According to GGA-PBEsol, the brannerite-type ThTi$_{2}$O$_{6}$ (010) surface (d$_{slab}$ = 5.7 Å) has an ionization energy of 6.04 eV.
According to HSE06@PBE, a 2D sheet of In$_{3}$Ga$_{3}$Se$_{4}$Te$_{2}$ (space group Cm) (2 monolayers) (remark: doubtful) has an ionization energy of 5.57 eV.
According to GGA-PBEsol, a 2D sheet of Si$_{4}$H (outermost H replaced by F) has a mean nearest-neighbour (NN) spacing of 2.058 Å, a vertical distance between the top and bottom atoms of 13.48 Å and a distance from a substituent to the closest unsubstituted atom of the slab of 1.627 Å.
At the GGA-PBE level, Pb$_{2}$ZrSnO$_{6}$ (space group Fm-3m) shows a mass density of 8.343 g/cm3, a mean nearest-neighbour (NN) spacing of 2.243 Å, a unit-cell parameter a of 8.308 Å and a mean bond length at the Pb site for 12-fold coordination of 2.937 Å.
According to GGA-PBE, Fe2PtNi (space group Pmmm) has a magnetization M of 1.66 Bohr magnetons per atom.
At the GGA-PBE level, ScAlO$_{3}$ (space group R3c) (remark: without LO-TO splitting) shows an ω$_{max}$(Γ) of 678 1/cm.
According to PET-OMat-S (machine-learned potential), the body-centered cubic Mo (111) surface (d$_{slab}$ = 8.1 Å) has an E$_{surf}$ of 3.05 J m-2. Experiment gives Mo (Im-3m) a mean surface energy of 1.96 J/m² (at melting point).
At the GGA-PBE level, V$_{O}^{×}$ (2-fold site) in a sheet of MgH$_{4}$ZnO$_{4}$ (calculated in a cell of 20 atoms) (remark: doubtful) shows an electron affinity of 1.66 eV.
According to GGA-PBE, Pb_Cu in CuGaSiO₄ (space group Cc) (1 out of 6) has an energy of substitution of -0.04 eV.
At the GGA-PBE level, Br$_{S}$ in a sheet of TaS$_{2}$ (+1% in-plane biaxial strain, 1 in 24 substituted) (remark: doubtful) shows a work function Φ of 5.76 eV.
At the rev-vdW-DF2 level, TiMoSe$_{4}$ (space group P-6m2) shows an average DOS within approximately ±0.4 eV of the Fermi level of 0.322 states/eV per atom.
At the GGA-PBEsol level, TlAlF$_{4}$ (space group P4/mmm) shows an average ε$_{∞}$ of 2.833, an orientationally averaged refractive index in the long-wavelength limit of 1.683 and an extraordinary minus ordinary refractive index of -0.115.
At the GGA-PBEsol level, a 2D sheet of Cr$_{2}$Br$_{5}$Cl (remark: doubtful) shows an electron affinity of 4.64 eV.
According to HSE06+D3(BJ), a 2D sheet of BiSb$_{3}$Te$_{6}$ (space group Pm) (2 monolayers) has a computed electronic band gap of 0.66 eV. In the lab, bulk BiSb3Te6 (alloy, R-3m) shows a band gap of 0.17 eV (FTIR absorption edge).
At the GFN1-xTB (tight binding) level, cubic GaP shows an average volume per atom of 22.5 Å³ per atom. In the lab, it shows a volume of 20.24 Å³/atom (diffraction).
At the TPSS level, InSe (space group Pnnm) (remark: doubtful: it includes the strain energy of another functional's geometry) shows a ΔH$_{f}$ of -0.49 eV/atom. Experimentally, InSe (rhombohedral, R3m) has a formation enthalpy of -118 kJ/mol (298 K).
At the r2SCAN meta-GGA level, Mn$_{Cu}$ (next to 2 Ag, 6 Cu and 4 Pt) in PtAgCu$_{2}$ (space group Pmm2) (with 6.25% manganese) shows a unit-cell parameter a of 2.768 Å, a unit-cell edge length b of 3.735 Å, a lattice parameter c of 5.458 Å, a mean distance between the dopant and its 12 nearest neighbours of 2.708 Å and a change in average atomic volume of 0.685 %.
According to rev-vdW-DF2, a 2D sheet of Ti$_{2}$Te$_{2}$P (space group R-3m) (1L nanosheet) has a cleaving energy of 0.38 J m-2.
According to GGA-PBEsol, N$_{i}^{×}$ in Th$_{3}$Al$_{2}$ (space group P4/mbm) (30-atom cell, Th-rich growth conditions) has a formation enthalpy of -2.41 eV.
According to GGA-PBEsol, Si$_{Sb}$ (site 3 of 4) in a sheet of Sb$_{6}$SSe$_{4}$Te$_{4}$ (with 16.7% silicon) (remark: doubtful) has a work function Φ of 4.78 eV.
According to DFT-LDA, Pb$_{Al}$ in B1 AlN (substitution level 1/27) (remark: doubtful: it includes the strain energy of another functional's geometry) has an energy of substitution of 9.97 eV.
At the r2SCAN meta-GGA level, Si$_{Sb}$ (next to 3 Al and 1 In) in In$_{4}$AlP$_{3}$Sb$_{2}$ (space group Cm) (substitution level 1/6) shows an energy of substitution of 1.24 eV.
According to PET-OMat-S (machine-learned potential), Fe$_{2}$CoO$_{3}$ (space group I4/mmm) (remark: without LO-TO splitting) has an ω$_{max}$(Γ) of 489 1/cm.
According to GGA-PBEsol, the (010) surface of TiIrO4 (space group Cmmm) (12.9 Å film) has a work function Φ of 5.83 eV.